Compound & Space group & Functional & Remark & Result & observed \\
\hline
At$_3$BrCd$_2$ & Pmm2 & HSE06 hybrid DFT & - & computed band gap 2.0 eV & - \\
Cu$_2$PdPt$_8$ & C2/m & r2SCAN meta-GGA & - & quadrupole coupling size (Cu) 4.94 MHz; highest NQR line (Cu) 2.49 MHz & - \\
ordered Nb$_2$W$_{0.5}$Mo$_{2.5}$ & P4/mmm & r2SCAN meta-GGA & - & plasma frequency 7.50 eV; rms Fermi velocity 8.30 ×10⁵ m/s; resistivity times mean free path 7.67 ×10⁻¹⁶ Ω m²; lowest plasma frequency 6.88 eV; highest plasma frequency 7.79 eV; resistivity times mean free path along best axis 7.12 ×10⁻¹⁶ Ω m² & - \\
C$_7$H$_{10}$N$_2$O$_2$ & P$\bar{1}$ & r2SCAN+rVV10 & - & hole mass (at 6° from the normal to the bc plane) 2.9 m_e; hole mass (at 4° from b) 7.2 m_e & - \\
CaIr$_5$Ti$_4$ & P4/mmm & r2SCAN meta-GGA & - & states at Fermi level with spin-orbit coupling 0.68 per eV per atom; cohesive energy with spin-orbit coupling 6.10 eV/atom & - \\
CsDyMnBr6 & P312 & r2SCAN+U+rVV10 & - & mean electron mass 2.30 m_e & - \\
CaNi$_6$P$_4$ & P$\bar{6}$m2 & r2SCAN meta-GGA & - & shear modulus 69.1 GPa; Young's modulus 183 GPa; Poisson ratio 0.32; density 6.41 g/cm³; hydrostatic bulk modulus 174 GPa; universal anisotropy index 0.02 & - \\
YSc3Pd8Sn4 & R-3m & r2SCAN meta-GGA & metallic, and in good metals electrons carry most of the heat & bulk over shear modulus 3.49; longitudinal sound speed 4.38 km/s; transverse sound speed 2.00 km/s; mean sound speed 2.25 km/s; Debye temperature 255 K; minimum lattice thermal conductivity 0.68 W/(m K) & - \\
CaGeSr & Pnma & r2SCAN meta-GGA & - & volume 31 Å³/atom & volume 30.77 Å³/atom (diffraction) \\
Pt9CuIn2 & P4/mmm & r2SCAN meta-GGA & - & mean Bader basin volume (Pt) 16.9 Å³; mean Bader basin volume (Cu) 10.1 Å³; mean Bader basin volume (In) 12.6 Å³ & - \\
ScSnTe$_3$ & P2$_1$/m & r2SCAN+rVV10 & - & absorption of a small sphere in water (400 to 700 nm) 11 μm²/μm³; absorption of a small sphere in water (700 to 1350 nm) 4.7 μm²/μm³ & - \\
CsScUS5 & Cmcm & r2SCAN+rVV10 & - & volume 26 Å³/atom & - \\
BaYFe2O5 & Pmma & r2SCAN+U & - & bulk over shear modulus 2.26; longitudinal sound speed 6.15 km/s; transverse sound speed 3.24 km/s; mean sound speed 3.63 km/s; Debye temperature 459 K; minimum lattice thermal conductivity 1.3 W/(m K) & - \\
BaPdO(AsO4) & C2/c & r2SCAN meta-GGA & - & distance to the next valence band of its spin 0.10 eV & - \\
F$_6$K$_2$NiPb & Pmmn & r2SCAN+U & - & energy above hull 62 meV/atom; density 4.52 g/cm³; formation energy with spin-orbit coupling -2.608 eV/atom & - \\
orthorhombic GdYAg$_{2}$Se$_{4}$ & Cmm2, no. 35 & HSE06 hybrid DFT & - & computed least direct gap 1.83 eV & - \\